DFT results

Formula & Symmetry & System & Functional & Remark & Result & experiment \\
\hline
villiaumite (sodium fluoride) & - & - & PBE+D3 & - & highest Γ-point phonon frequency including LO-TO splitting 409 cm⁻¹; ω$_{LO}$(q → 0) 409 cm⁻¹ & zone-centre LO phonon 418 cm⁻¹ (cubic) \\
rock-salt sodium bromide & - & - & BLYP & - & elastic constant C$_{33}$ 32.1 GPa; elastic constant C$_{44}$ 9.9 GPa; elastic constant C$_{66}$ 9.9 GPa & C44 10.15 GPa (NaCl type, single crystal, 298 K, adiabatic) \\
dioptase (CuSiO$_{3}$·H$_{2}$O) & - & - & vdW-DF2 & - & computed min. direct gap 0.87 eV & band gap 3.8 eV (rhombohedral dioptase, hexahydrate, powder, 300 K, UV-VIS reflectance) \\
alpha-niobium dioxide & - & - & revTPSS & - & volume per atom 11.8 A^3/atom & volume 11.71 Å³/atom (diffraction) \\
chalcopyrite silver indium telluride & - & after r2SCAN+rVV10 structural relaxation & B3LYP & - & computed band gap 1.18 eV & band gap 0.96 eV (chalcopyrite) \\
1T-TiSe2 & P-3m1 & - & r2SCAN+D4, Reuss's bound, as under hydrostatic pressure & - & bulk elastic modulus 27 GPa & - \\
alpha-tin & #227 & - & BEEF-vdW & - & unit cell dimension a 6.718 angstrom & a = 6.49 Å (α (grey, cubic)) \\
NaO$_{3}$Os & #62 & - & AM05 & - & bulk elastic modulus 159 GPa & bulk modulus 152 GPa (orthorhombic perovskite, synchrotron XRD compression to 41 GPa) \\
CoNb$_{2}$O$_{6}$ (cobalt niobate) & #60 & - & PBE0 & - & unit cell dimension a 14.143 angstrom; unit-cell edge length b 5.736 angstrom; c lattice constant 5.032 angstrom & a = 14.148, b = 5.712, c = 5.045 Å (diffraction, on the paper's own axes) \\
Ti4O7 & P-1 & - & HSE06 hybrid DFT & - & unit cell dimension a 5.596 angstrom; unit-cell edge length b 6.984 angstrom; c lattice constant 7.081 angstrom; interaxial angle alpha 64.29 °; β angle 71.42 °; interaxial angle gamma 75.62 ° & a = 5.593 Å (X-ray diffraction, on the paper's own axes) \\
wurtzite-stannite Cu$_{2}$MgS$_{4}$Si & - & - & vdW-DF-cx & - & ΔE$_{f}$ -0.75 eV/atom & - \\
NaS$_{2}$Yb & #166 & - & BLYP & - & volume per atom 23.7 A^3/atom & volume 21.68 Å³/atom (293 K, diffraction) \\
cubic niobium nitride & - & - & r2SCAN meta-GGA & - & elastic constant C$_{66}$ 75.0 GPa & - \\
EuPO$_{4}$ (europium phosphate) & #14 & - & DFT (PBE) & - & ΔE$_{f}$ -2.69 eV/atom & formation enthalpy -1870 kJ/mol (powder, 298 K, oxide melt solution calorimetry) \\
CeB$_{6}$ (cerium hexaboride) & #221 & - & DFT (PBE) & - & ΔE$_{f}$ -0.52 eV/atom & formation enthalpy -81 kcal/mol (298 K) \\
yttrium iron garnet (YIG) & - & - & BLYP & - & unit cell dimension a 12.546 angstrom & a = 12.38 Å (garnet, undoped) \\
SrBi$_{2}$Nb$_{2}$O$_{9}$ (strontium bismuth niobate) & #36 & using the r²SCAN-relaxed structure & G₀W₀@r2SCAN & - & computed band gap 3.97 eV & band gap 3.43 eV (powder, UV-visible absorption edge) \\
Pd2ZrIn & Fm-3m & - & vdW-DF-cx & - & ΔE$_{f}$ -0.73 eV/atom & - \\
InBr (indium(I) bromide) & #63 & - & r2SCAN+D3 & of the electrons alone, at long wavelengths & refractive index 2.70; birefringence Δn 0.340 & - \\
FeSiO$_{3}$ (ferrous metasilicate) & #61 & - & PBE0 & - & computed band gap 4.05 eV & - \\
In$_{2}$Li$_{2}$S$_{6}$Si & #9 & - & optB88-vdW & - & ΔE$_{f}$ -0.95 eV/atom & - \\
MgO$_{5}$Te$_{2}$ & #60 & - & B3LYP & - & ΔE$_{f}$ -1.54 eV/atom & - \\
O$_{8}$Te$_{3}$Zr & #206 & - & HSEsol & of the electrons alone, at long wavelengths & refractive index 2.03; birefringence Δn 0.000 & - \\
beta-strontium cyanamide & - & - & BLYP & - & ΔE$_{f}$ -0.90 eV/atom & SrCN2 (phase not stated): formation enthalpy -72.5 kcal/mol (298 K) \\
LiGaO2 & Pna21 & - & optB88-vdW & - & bulk elastic modulus 91 GPa & - \\
Re$_{4}$Si$_{7}$ & #8 & - & PBE+D3 & - & volume per atom 13.5 A^3/atom & - \\
alpha-aluminum oxyhydroxide & - & - & revPBE+D3 & - & elastic constant C$_{33}$ 269 GPa; elastic constant C$_{44}$ 93.7 GPa; elastic constant C$_{66}$ 127 GPa & - \\
tetragonal bismuth oxybromide & #129 & - & r2SCAN+D3 & - & highest Γ-point phonon frequency including LO-TO splitting 527 cm⁻¹ & - \\
α-tin selenide & #62 & - & HSE06 hybrid DFT & - & volume per atom 27.8 A^3/atom & SnSe (Fm-3m): volume 27.27 Å³/atom (diffraction) \\
Rh$_{2}$SnTi & #139 & - & OFR2 & - & ΔE$_{f}$ -0.74 eV/atom & - \\
hcp Re & P63/mmc & - & r2SCANh & - & volume per atom 14.6 A^3/atom & volume 14.71 Å³/atom (diffraction) \\
cubic double perovskite barium magnesium tungstate & - & - & rev-vdW-DF2 & - & volume per atom 13.4 A^3/atom & volume 13.32 Å³/atom (diffraction) \\